Formula  Space group  Case  Functional  Remark  Top optical phonon [cm-1]  expt.
tetragonal Nb8Ni2GaSi  P422  -  PET-OMat-S (machine-learned potential)  without LO-TO splitting  381  -
rhombohedral Sr2N (strontium subnitride)  R-3m  -  WC  without LO-TO splitting  372  -
tetragonal Li4AsH  I41/a  uniaxial strain ε = -0.75% along [001]  DFT-PBEsol  without LO-TO splitting  936  -
rocksalt hafnium mononitride  Fm-3m  -  DFT-PBE  without LO-TO splitting  488  -
orthorhombic SrCuOS  Cmcm  -  DFT-PBEsol  without LO-TO splitting  535  -
orthorhombic Ta2VCN2  Amm2  -  PET-OMat-S (machine-learned potential)  without LO-TO splitting  724  -
orthorhombic Cs2S3 (dicesium trisulfide)  Cmc21  +2% biaxial strain in (010), no Poisson relaxation  DFT-PBEsol  without LO-TO splitting  460  -
CuPt-ordered InGaSb2  R3m  +2.4% biaxial strain parallel to (0001)  PET-OMat-S (machine-learned potential)  without LO-TO splitting  187  -
RbInZr2O6  I-42m  -  MACE-MPA-0+D3(BJ) (machine-learned potential)  without LO-TO splitting  744  -
tetragonal Cs2AuCl4  I4/mmm  -  SevenNet-l3i5 (machine-learned potential)  without LO-TO splitting  268  -
zinc-blende ZnS  F-43m  +2% biaxial strain in the (111) plane  PET-OMAD-S+D3(BJ) (machine-learned potential)  without LO-TO splitting  284  unstrained ZnS (F-43m): highest zone-centre phonon = 277.5 cm⁻¹ (16 K, Raman scattering)
rhombohedral perovskite potassium niobium oxide  -  +0.8% biaxial strain parallel to (0001)  DFT-PBE  without LO-TO splitting  585  unstrained KNbO3 (R3m): highest zone-centre phonon = 600 cm⁻¹ (A1(TO) frequency)
wurtzite indium(III) arsenide  -  -1.5% biaxial strain parallel to (0001)  PET-OMAD-S (machine-learned potential)  without LO-TO splitting  215  InAs (P63mc): highest zone-centre phonon = 217.2 cm⁻¹ (nanostructure, 78 K, Raman scattering)
rhombohedral ScGa3O6  R3  -  GFN1-xTB (tight binding)  without LO-TO splitting  591  -
tetragonal BaFCl  P4/nmm  -1.5% biaxial strain in (100), no Poisson relaxation  DFT-PBEsol  without LO-TO splitting  293  -
cubic CdZnSc4O8  F-43m  -  DFT-PBEsol  without LO-TO splitting  648  -
L10 PtNi  P4/mmm  16 GPa  SevenNet-0 (machine-learned potential)  without LO-TO splitting  235  -
hexagonal LaAl2 (lanthanum dialuminide)  P6/mmm  -  DFT (LDA)  without LO-TO splitting  340  -
orthorhombic CuInAsCl  I212121  -  PET-OMat-S (machine-learned potential)  without LO-TO splitting  244  -
dhcp palladium  -  -  DFT-PBEsol  without LO-TO splitting  229  -
tetragonal TaVO5  I4mm  -  PET-MAD-S 1.6 (machine-learned potential)  without LO-TO splitting  1011  -
MoSe2 (molybdenum diselenide)  -  two-dimensional (2D) nanosheet, uniaxial strain of +2% in the sheet plane, transverse to the shortest primitive vector  DFT-PBE  without LO-TO splitting  339  -
rutile germanium oxide  P42/mnm  7.5 GPa  DFT-PBEsol  without LO-TO splitting  857  GeO2 (rutile-type, P42/mnm) at ambient pressure: highest zone-centre phonon = 873 cm⁻¹ (300 K, micro-Raman spectroscopy)
orthorhombic Hg3SnSe2Te2  Pmmm  -  PET-MAD-S 1.6 (machine-learned potential)  without LO-TO splitting  138  -